{"formula": "hexagonal lithium nitride", "sg": "P6/mmm", "case": "-0.5% strain applied along the [0001] axis", "xc": "GW (G0W0 from PBEsol)", "theoretical band-gap energy [eV]": 1.88, "experiment": "unstrained Li3N (P6/mmm): band gap = 2.2 eV (300 K)"}
{"formula": "monoclinic SrAg₄CdO₄", "sg": "C2", "xc": "PBEsol", "remark": "doubtful: it relaxed to a cell whose proportions differ from the given one's by over 8%", "theoretical band-gap energy [eV]": 0.36}
{"formula": "trigonal NbMoCN", "sg": "P3m1", "case": "+1% strain applied along the [0001] axis", "xc": "LDA", "theoretical band-gap energy [eV]": 0.00}
{"formula": "trigonal Ir₂Ag₃Cu₁₁", "sg": "P3m1", "xc": "PBE", "theoretical band-gap energy [eV]": 0.00}
{"formula": "monoclinic Ti₂V₂Si₃Ge", "sg": "Pm", "xc": "PBE", "theoretical band-gap energy [eV]": 0.00}
{"formula": "anatase titanium dioxide", "sg": "I4₁/amd", "case": "+1.2% (001) biaxial strain", "xc": "GW (G0W0 from PBEsol)", "theoretical band-gap energy [eV]": 3.48, "experiment": "unstrained TiO2 (anatase, I41/amd): band gap = 3.2 eV"}
{"formula": "tetragonal Ba₂SnPbO₆", "sg": "P4/mmm", "case": "ordered, space group P4/mmm, 33% unlike pairs", "xc": "TPSS", "theoretical band-gap energy [eV]": 0.00}
{"formula": "orthorhombic MoCo₂B₄", "sg": "Immm", "case": "-3% strain along [001], no Poisson relaxation", "xc": "LDA", "theoretical band-gap energy [eV]": 0.00}
{"formula": "LaCrO3", "sg": "R-3c", "case": "-0.75% uniaxial strain along [0001]", "xc": "PBEsol", "theoretical band-gap energy [eV]": 1.34, "experiment": "unstrained LaCrO3 (Pnma): band gap = 3.21 eV (powder)"}
{"formula": "PbSnSSe", "sg": "Amm2", "xc": "GW (G0W0 from PBE)", "remark": "doubtful: the step to a band edge, which was taken from another method's bands, may not hold here", "theoretical band-gap energy [eV]": 1.04}
{"formula": "LiAuTaCl6", "sg": "R3", "case": "at 0.5 GPa", "xc": "LDA", "theoretical band-gap energy [eV]": 0.00}
{"formula": "tetragonal ordered Hf₀.₅Ti₀.₅O₂", "sg": "P-4m2", "xc": "GW (G0W0 from PBE)", "theoretical band-gap energy [eV]": 3.90, "experiment": "Hf0.5Ti0.5O2 (orthorhombic, Pbcn): optical gap = 3.42 eV (film, as deposited, indirect allowed transition, XPS Hf:Ti 0.48:0.52, optical absorption)"}
{"formula": "ordered InTe₀.₅Se₀.₅", "case": "2D slab", "xc": "HSE06", "theoretical band-gap energy [eV]": 2.31}
{"formula": "berlinite (aluminum phosphate)", "sg": "P3₁21", "case": "-2.4% (11-20) biaxial strain, out-of-plane dimension fixed", "xc": "PBE+D3", "theoretical band-gap energy [eV]": 6.06, "experiment": "unstrained AlPO4 (phase not stated): optical gap = 8.1 eV"}
{"formula": "CsNaHI", "sg": "P4mm", "xc": "r²SCAN", "theoretical band-gap energy [eV]": 3.54}
{"formula": "Mn3Fe3Sn2", "sg": "P-6m2", "case": "+3% biaxial strain in the (0001) plane, other dimensions held", "xc": "PBE", "theoretical band-gap energy [eV]": 0.00}
{"formula": "MoSeTe", "sg": "P-3m1", "xc": "LDA", "theoretical band-gap energy [eV]": 0.41}
{"formula": "GeO2", "sg": "C2221", "xc": "HSE06@PBE", "theoretical band-gap energy [eV]": 5.36, "experiment": "GeO2 (rutile, P42/mnm): band gap = 4.68 eV"}
{"formula": "orthorhombic Hf₂N₂S", "sg": "Immm", "xc": "PBEsol", "theoretical band-gap energy [eV]": 2.00}
{"formula": "trigonal ordered In₀.₅Ga₀.₅Sb", "sg": "P3m1", "case": "-3% (10-10) biaxial strain", "xc": "RPBE", "theoretical band-gap energy [eV]": 0.00, "experiment": "unstrained In0.5Ga0.5Sb (alloy, F-43m): band gap = 0.43 eV"}
{"formula": "trigonal ZrTaWN₃", "sg": "P3m1", "case": "20 GPa", "xc": "LAK", "theoretical band-gap energy [eV]": 0.00}
{"formula": "SnS", "case": "sheet, on the lattice of SnSe", "xc": "LDA", "theoretical band-gap energy [eV]": 1.31}
{"formula": "MgHgSe2", "sg": "P3m1", "case": "-0.75% uniaxial strain along [1-100]", "xc": "GW (G0W0 from PBE)", "theoretical band-gap energy [eV]": 0.80}
{"formula": "orthorhombic potassium niobate", "sg": "Amm2", "case": "+2% strain along [100], no Poisson relaxation", "xc": "SCAN", "theoretical band-gap energy [eV]": 2.58}
{"formula": "hexagonal tin dioxide", "sg": "P6₂22", "xc": "HSE06@PBE", "theoretical band-gap energy [eV]": 3.45, "experiment": "SnO2 (P42/mnm): band gap = 3.6 eV (bulk)"}
{"formula": "W2SiGe3", "sg": "Amm2", "xc": "PBE+SOC", "theoretical band-gap energy [eV]": 0.00}
{"formula": "KBBF (KBe2BO3F2)", "sg": "R32", "case": "-2.25% biaxial strain in the (0001) plane", "xc": "r²SCAN", "theoretical band-gap energy [eV]": 6.49, "experiment": "unstrained KBe2BO3F2 (R32): optical gap = 9.7 eV (7 K, lowest)"}
{"formula": "trigonal ordered WSe₁.₅Te₀.₅", "sg": "P3m1", "xc": "HSE06@PBE", "theoretical band-gap energy [eV]": 1.14}
{"formula": "trigonal ZnAl₂CSi", "sg": "P3m1", "case": "3 GPa", "xc": "LDA", "theoretical band-gap energy [eV]": 0.00}
{"formula": "tetragonal strontium hafnate", "case": "-0.75% (001) biaxial strain", "xc": "PBEsol", "theoretical band-gap energy [eV]": 4.07, "experiment": "unstrained SrHfO3 (cubic perovskite, Pm-3m): band gap = 6.1 eV"}
{"formula": "zinc-blende Si₀.₅Ge₀.₅", "case": "-0.75% (001) biaxial strain", "xc": "GW (G0W0 from PBE)", "theoretical band-gap energy [eV]": 0.92, "experiment": "Si0.5Ge0.5 (alloy, amorphous): optical gap = 1.45 eV (film, hydrogenated a-Si,Ge:H, about 50 at.% Ge, glow discharge, Tauc plot)"}
{"formula": "cubic iron(II) oxide", "sg": "Fm-3m", "case": "+1% (001) biaxial strain, out-of-plane dimension fixed", "xc": "PBE", "theoretical band-gap energy [eV]": 0.00}